Calculated properties

(311)-oriented L12 trinickel silicide surface, 5.2 Å thick film by hybrid DFT (HSE06) -> mean density of states in a window of roughly ±0.2 eV centred on EF 0.328 states/eV per atom
In3Se4 (space group R-3m, #166), nanosheet, 2L by r2SCAN+D3(BJ)-ATM+SOC -> mean density of states in a window of roughly ±0.2 eV centred on EF 0.161 states/eV per atom
(10-10)-oriented Y6MoSb2 surface (space group P-62m, #189), 7.0 Å thick film by DFT-PBEsol -> mean density of states in a window of roughly ±0.2 eV centred on EF 0.849 states/eV per atom
Sr4Ag (space group I4/m), (001) surface, 8.1 Å film by rev-vdW-DF2 (remark: doubtful) -> mean density of states in a window of roughly ±0.2 eV centred on EF 1.014 states/eV per atom
Hf2Ni4ZnGa, (10-10) surface slab, ca. 10 Å thick, outermost nickel exchanged for cobalt by DFT (r2SCAN) (remark: doubtful) -> mean density of states in a window of roughly ±0.2 eV centred on EF 0.585 states/eV per atom
(101)-oriented Ti5Mn4Fe surface (space group P4/mmm, #123), 8.6 Å thick film by DFT (r2SCAN) (remark: doubtful) -> mean density of states in a window of roughly ±0.2 eV centred on EF 0.734 states/eV per atom, spin polarization near EF -48.45 %, maximum local spin moment 4.087 μB
(010)-oriented Ba4Sr3Ca2 surface (space group C2/m, #12), 13.3 Å thick film by hybrid DFT (HSE06) -> mean density of states in a window of roughly ±0.2 eV centred on EF 1.259 states/eV per atom
Ca3Zn2Si4 (space group C2/m), (010) surface, 8.2 Å film by DFT-PBEsol -> mean density of states in a window of roughly ±0.2 eV centred on EF 0.392 states/eV per atom
LaGaSe2 (space group Cmcm, #63) by DFT (r2SCAN) -> mean density of states in a window of roughly ±0.2 eV centred on EF 0.140 states/eV per atom
(0001)-oriented TiMo4 surface (space group R-3m, #166), 9.1 Å thick film by DFT (r2SCAN) -> mean density of states in a window of roughly ±0.2 eV centred on EF 0.740 states/eV per atom
VWFe2, (110) film, about 8 Å thick by DFT-PBEsol -> mean density of states in a window of roughly ±0.2 eV centred on EF 1.049 states/eV per atom
(001)-oriented Ba2VO4 surface (space group I4/mmm, #139), 6.6 Å thick film by vdW-DF-cx -> mean density of states in a window of roughly ±0.2 eV centred on EF 0.648 states/eV per atom, spin polarization near EF 73.55 %, maximum local spin moment 0.617 μB
(010)-oriented Zr2CrN3 surface (space group Immm, #71), 9.0 Å thick film by hybrid DFT (HSE06) -> mean density of states in a window of roughly ±0.2 eV centred on EF 0.195 states/eV per atom, spin polarization near EF -35.38 %, maximum local spin moment 3.062 μB
(110)-oriented FeRh5Ga4 surface (space group P4/mmm, #123), 8.4 Å thick film by r2SCAN+rVV10 -> mean density of states in a window of roughly ±0.2 eV centred on EF 0.438 states/eV per atom, spin polarization near EF -5.27 %, maximum local spin moment 3.503 μB
(10-10)-oriented Os2B3 surface (space group P63/mmc, #194), 7.6 Å thick film by hybrid DFT (HSE06) -> mean density of states in a window of roughly ±0.2 eV centred on EF 0.237 states/eV per atom
(010)-oriented Y2IrNi surface (space group Amm2, #38), 5.8 Å thick film by HSE12s -> mean density of states in a window of roughly ±0.2 eV centred on EF 0.686 states/eV per atom
Mn6Co5Ge (space group Cmmm), (010) surface, 18.1 Å film by DFT-PBEsol -> mean density of states in a window of roughly ±0.2 eV centred on EF 0.804 states/eV per atom, spin polarization near EF 38.37 %, maximum local spin moment 3.246 μB
(11-20)-oriented PtAg3 surface (space group R-3m, #166), 8.4 Å thick film by HISS (remark: doubtful) -> mean density of states in a window of roughly ±0.2 eV centred on EF 0.261 states/eV per atom
(100)-oriented CaPtPdGa2 surface (space group P4/nmm, #129), 4.1 Å thick film by DFT (r2SCAN) -> mean density of states in a window of roughly ±0.2 eV centred on EF 0.428 states/eV per atom
UOS (uranium oxysulphide) (space group P4/nmm, #129) by PBEsol+SOC (remark: doubtful) -> mean density of states in a window of roughly ±0.2 eV centred on EF 1.847 states/eV per atom
TiPdNiAl (space group F-43m), (110) surface, 12.8 Å film by vdW-DF-cx -> mean density of states in a window of roughly ±0.2 eV centred on EF 0.764 states/eV per atom
(100)-oriented Sr3Al2Sn2 surface (space group Immm, #71), 11.1 Å thick film by hybrid DFT (HSE06) -> mean density of states in a window of roughly ±0.2 eV centred on EF 0.577 states/eV per atom
(110)-oriented Pt4Au5 surface (space group I4/mmm, #139), 6.0 Å thick film by DFT-PBEsol -> mean density of states in a window of roughly ±0.2 eV centred on EF 0.902 states/eV per atom
(101)-oriented Ta4IrCo surface (space group P4/mcc, #124), 7.8 Å thick film by hybrid DFT (HSE06) -> mean density of states in a window of roughly ±0.2 eV centred on EF 0.644 states/eV per atom
Au4In2SnSb (space group I4/mmm), (100) surface, 14.0 Å film by r2SCAN+D3(BJ)+SOC (remark: doubtful) -> mean density of states in a window of roughly ±0.2 eV centred on EF 0.472 states/eV per atom
(11-20)-oriented Ag3Al surface (space group R-3m, #166), 4.3 Å thick film by DFT (LDA) -> mean density of states in a window of roughly ±0.2 eV centred on EF 0.446 states/eV per atom
Pr2CuO4 (praseodymium cuprate) (space group I4/mmm, #139) by hybrid DFT (HSE06) -> mean density of states in a window of roughly ±0.2 eV centred on EF 0.257 states/eV per atom, spin polarization near EF 75.28 %, maximum local spin moment 1.811 μB; vs experimental value: ordered moment = 0.4 μB (for Cu, at a low temperature, by neutron scattering)
NbFeIrAl (space group F-43m), (110) surface, 6.4 Å film by hybrid DFT (HSE06) -> mean density of states in a window of roughly ±0.2 eV centred on EF 0.395 states/eV per atom, spin polarization near EF -9.56 %, maximum local spin moment 2.874 μB
(101)-oriented Zr3RuFe2 surface (space group P4/mmm, #123), 6.0 Å thick film by HISS -> mean density of states in a window of roughly ±0.2 eV centred on EF 0.360 states/eV per atom, spin polarization near EF -16.80 %, maximum local spin moment 2.804 μB
(110)-oriented EuHg surface (space group Pm-3m, #221), 5.4 Å thick film by DFT (r2SCAN) (remark: doubtful) -> mean density of states in a window of roughly ±0.2 eV centred on EF 0.947 states/eV per atom
Ba4PtP (space group C2/c), (001) surface, 6.3 Å film by DFT-PBEsol -> mean density of states in a window of roughly ±0.2 eV centred on EF 0.894 states/eV per atom
(110)-oriented Mo3Cr surface (space group P4/mmm, #123), 4.3 Å thick film by DFT-PBEsol (remark: doubtful) -> mean density of states in a window of roughly ±0.2 eV centred on EF 1.148 states/eV per atom